Calculated properties

AgAuRb2Te2 (C2/m), fixed Rb2AuAgSe2 cell
functional: DFT-r2SCAN
remark: without LO-TO splitting
highest-frequency Γ mode without LO–TO splitting: 234 1/cm

Li2O (Fm-3m)
functional: DFT-PBEsol
effective mass of electrons: 0.51 m0

SnZnSr (P6_3/mmc)
functional: r²SCAN-L
remark: doubtful: it includes the strain energy of another functional's geometry
ΔHf: -0.59 eV per atom

gamma′-AlPt3
functional: DFT-HSE06
ΔHf: -0.84 eV per atom
experiment: AlPt3 (P4/mbm): formation enthalpy -0.7255 eV/atom (quoted from the de Boer 1988 and Pretorius 1991 compilations)

NiIrYP2 (I-4m2)
functional: DFT-HSE06
lowest zone-centre optic mode frequency (negative when imaginary): 59.67 1/cm

orthorhombic BeSiN2 (Pna21), -0.8% biaxial strain in the (001) plane
functional: DD-RSH-CAM
calculated energy band gap: 7.58 eV

Al3CuPt4 (P4/mmm)
functional: TM
DOS near EF (about ±0.2 eV): 0.267 states/eV per atom

Cd2Pb4Se5S (C2/m)
functional: SevenNet-0 (machine-learned potential)
V/N: 27.4 Å3/atom

CaBa3P4As4 (Cm)
functional: MACE-MPA-0 (machine-learned potential)
remark: doubtful: it relaxed to a cell whose proportions differ from the given one's by over 8%
vt (polycrystal): 1.961 km/s
elastic-constant Debye temperature TD: 217.9 K

Zn3RuCa2 (R-3m)
functional: DFT-HSE06
calculated energy band gap: 0.00 eV

ordered Sc0.5Al0.5N (P3m1), +2% (11-20) biaxial strain
functional: DFT-r2SCAN
length of lattice vector a: 3.360 angstrom
unit-cell parameter c: 5.287 angstrom
density: 3.270 g/cm³
⟨dNN⟩: 1.950 angstrom
minimum first-shell coordination distance d_min of Al: 1.890 angstrom
longest Al bond length in the first coordination shell: 2.017 angstrom

Lu2C3N6 (R32), (10-10) biaxial strain, ε∥ = +2.25%, ε⊥ = 0
functional: DFT-PBEsol
lowest zone-centre optic mode frequency (negative when imaginary): 92.32 1/cm
average high-frequency dielectric constant: 3.907
orientationally averaged refractive index in the long-wavelength limit: 1.977